Within MACE-MPA-0 (machine-learned potential), Au2Pt7 (P-31m) is found to have a compression modulus of 219 GPa. Within PET-OMAD-S (machine-learned potential), TiIrSi (Pnma) is found to have a V/N of 14 Å^3/atom. Within MACE-MPA-0 (machine-learned potential), Zr3Co2Cu (P4/mmm) (+1% biaxial strain in the (001) plane, other dimensions held) is found to have a strain energy per atom of 2.555 meV/atom and a mean in-plane normal stress in the tension-positive convention of 2.406 GPa. MgRh2S4 (magnesium rhodium sulfide) (Fd-3m) was studied in DFT (PBEsol), where its Poisson's ratio from the Hill-averaged bulk and shear moduli equals 0.358, its polycrystalline longitudinal sound velocity equals 5.734 km/s, its vt (polycrystal) equals 2.695 km/s, its Debye temperature derived from elastic moduli equals 343.9 K and its mh* (harmonic average over directions) equals 1.349 m₀. Within HSE06 hybrid DFT, Cs2NaSbClF5 (I4mm) is found to have a calculated energy gap of 5.0 eV. Within DFT (PBEsol), CoCuAl (Imma) (remark: doubtful) is found to have a maximum local spin moment of 1.240 Bohr magnetons. Within LDA+U, La2CCl2 (P-3m1) is found to have a V/N of 25 Å^3/atom. the Ni-Cu-Al compound NiCuAl (Imma) (at p = 4.5 GPa) was studied in HSE06 hybrid DFT, where its calculated energy gap equals 0.0 eV. Within r2SCAN meta-GGA, NaRuBiSbO6 (R3) is found to have a near-Fermi-level density of states (DOS, window half-width ≈ 0.2 eV) of 0.431 states/eV per atom, a spin polarization near the Fermi level of -100 % and a maximum local spin moment of 0.819 Bohr magnetons. the Ag-Cu-Au compound Ag2CuAu9 (C2/m) was studied in mBEEF (remark: doubtful: it includes the strain energy of another functional's geometry), where its ΔEf equals -0.1 eV atom⁻¹. Within r2SCAN meta-GGA, NbMoSi (niobium molybdenum silicide) (Pnma) (at p = 10 GPa) is found to have a unit-cell edge length a of 6.724 angstrom, a b-axis length of 3.329 angstrom, a lattice parameter c of 7.969 angstrom, a ρ of 8.079 g/cm3, a mean nearest-neighbor separation of 2.491 angstrom and a smallest first-neighbour distance of molybdenum of 2.442 angstrom. Within DFT (PBEsol), the Ca-Mg-Ni-Al compound Ca2MgNi4Al3 (P-4m2) is found to have a V/N of 17 Å^3/atom. the Sc-Ir-Rh-Pb compound Sc3IrRhPb (I4/mmm) (I4/mmm ordering, 80% unlike pairs) was studied in r2SCAN meta-GGA, where its ρ equals 9.079 g/cm3, its mean nearest-neighbor separation equals 2.838 angstrom, its unit-cell edge length a equals 4.505 angstrom and its lattice parameter c equals 22.97 angstrom. LiCu2F6 (lithium copper fluoride) (P321) was studied in TPSS, where its near-Fermi-level density of states (DOS, window half-width ≈ 0.2 eV) equals 0.251 states/eV per atom, its spin polarization near the Fermi level equals -99.49 % and its maximum local spin moment equals 0.980 Bohr magnetons. Within DFT (PBEsol), C4H14I2CoN2O6 (P21/c) is found to have a mean distance between the iodine site and the 5 closest atoms of 2.671 angstrom. In experiments on unstrained MgSiAs2 (I-42d), the band gap is 1.83 eV. Within QSGW, chalcopyrite magnesium silicon arsenide ([100], [001] shear strain component = +1.5%) is found to have a calculated direct band gap of 1.968 eV and a median optical transition energy of 5.034 eV. the Ti-Nb-Co compound Ti3NbCo2 (P4/mmm) was studied in PET-OMat-S (machine-learned potential), where its compression modulus equals 149 GPa. Within HSE06 hybrid DFT, MgPb3S4 (C2/m) (+2% biaxial strain in the (001) plane) is found to have a maximum first-shell Mg–neighbour separation r_max of 2.789 angstrom and a perpendicular strain ε⊥ along the (001) normal of -1.220 %. Zr2Ti2MoC4 (zirconium titanium molybdenum carbide) (Cm) (ε_biax = -4.5% in the (001) plane) was studied in DFT (PBEsol), where its near-Fermi-level density of states (DOS, window half-width ≈ 0.2 eV) equals 0.454 states/eV per atom, its strain energy per atom equals 83.25 meV/atom and its mean in-plane normal stress in the tension-positive convention equals -25.60 GPa. Pb2HgSTeSe (Cm) was studied in MACE-MPA-0 (machine-learned potential), where its V/N equals 30 Å^3/atom. Within PBEsol+D3(BJ), Hg2ZnSeTe2 (P3m1) (at p = 6 GPa) is found to have a power reflection coefficient at 589 nm of 35.28 %, a real part of the complex refractive index at 589 nm of 3.583, a real part of the complex refractive index at 193 nm of 1.504 and an extinction coefficient k at 193 nm of 2.325. TiVMo2O6 (R3) (-2% uniaxial strain along [0001]) was studied in r2SCAN meta-GGA, where its V/N equals 10 Å^3/atom. Within HSE06+BSE, InAlW2O8 (P-3m1) is found to have a binding energy of the lowest Q = 0 exciton of 1.820 eV, a lowest dipole-allowed exciton energy of 4.348 eV, an optical absorption threshold at 10 per micron of 4.220 eV, a power reflection coefficient at 589 nm of 10.55 % and a real part of the complex refractive index at 589 nm of 1.962. Within PET-OMat-S (machine-learned potential), ReMoP2 (rhenium molybdenum phosphide) (P63/mmc) is found to have a min. optical phonon freq. at Γ (imag. as negative) of 81.87 cm⁻¹.